Calculated properties

crystal; space group; system; method; remark; result; experimental value
PbPt2S2Te; P-4m2, tetragonal; +1.6% biaxial strain in (100), no Poisson relaxation; DFT (PBE); -; calculated band gap E_g 0.00 eV; -
HfWO5; Pmn21, orthorhombic; uniaxially strained by -1% along [001]; DFT (r2SCAN); -; calculated E_g^dir 1.190 eV; -
Y4MnFe2B6; R-3m, rhombohedral; -; DFT (PBE); -; "lattice constant a 5.347 angstrom; cell parameter along the c axis 22.15 angstrom"; -
HfTa3C4; Pm-3m, cubic; -; DFT (PBE); -; lowest zone-centre optic mode frequency (negative when imaginary) 147.5 cm-1; -
HfNb3O8; Pmmm; -; SevenNet-l3i5 (machine-learned potential); -; lowest zone-centre optic mode frequency (negative when imaginary) 44.00 cm-1; -
cubic perovskite GeTiO3; -; -; MACE-MPA-0 (machine-learned potential); -; "polycrystalline longitudinal sound velocity 7.061 km/s; speed of sound (shear waves, polycrystal) 3.551 km/s; Debye characteristic temperature from elastic data 521.1 K"; -
wurtzite SiC; -; +1.5% equibiaxial strain in (0001); rSCAN; without LO-TO splitting; ω_max(Γ) 835 cm-1; unstrained SiC (3-layer polytype, F-43m): highest zone-centre phonon = 795 cm⁻¹ (Raman)
Cu6STe5; Pmm2, orthorhombic; +0.5% equibiaxial strain in (001); PBE+D3(BJ); -; "lattice constant a 3.283 angstrom; length of lattice vector b 3.930 angstrom; cell parameter along the c axis 19.05 angstrom; density 7.101 g/cc; average nearest-neighbor distance ⟨d_NN⟩ 2.513 angstrom; smallest first-neighbour distance of copper 2.267 angstrom"; -
ordered BeCd2Se1.5Te1.5; P3m1, trigonal; -; DFT-LDA; -; atomic volume 26.0 A^3/atom; -
Cs2AgAlF6; Fm-3m, cubic; -; DFT (PBE); -; "average ε_∞ 2.557; n_avg (long-wavelength limit, mean over directions) 1.599; double refraction (n_e − n_o) 0.000"; -
full-Heusler MnFe2Si; -; uniaxially strained by -1.2% along [111]; DFT (PBEsol); -; net magnetic moment μ 0.75 μB/atom; unstrained MnFe2Si (Fm-3m): saturation moment per atom = 0.575 μB (saturation magnetization)
Fe3Si; Pm-3n, cubic; -; DFT (PBEsol); -; net magnetic moment μ 1.58 μB/atom; Fe3Si (DO3, Fm-3m): saturation moment per atom = 1.2 μB (extrapolated to 0 K)
CsCl-type RuAl; -; under 2 GPa pressure; SCAN; -; atomic volume 12.9 A^3/atom; RuAl (Pm-3m) at ambient pressure: volume = 13.39 Å³/atom (diffraction)
MnCoPdNi; Pmmm; -; PBE+D2; -; net magnetic moment μ 1.53 μB/atom; -
CuRuCoNi; F-43m, cubic; -; DFT (PBEsol); -; "DOS near E_F (about ±0.2 eV) 1.424 states/eV per atom; mean Fermi velocity ⟨v_F⟩ 1.406 10⁵ m/s; maximum atom-resolved spin moment 1.854 μB"; -
MgTiS3; P1, triclinic; [100], [010] shear strain component = +0.75%; hybrid DFT (HSE06); doubtful: the differences between the cells may be largely numerical noise or rounding; calculated band gap E_g 0.94 eV; -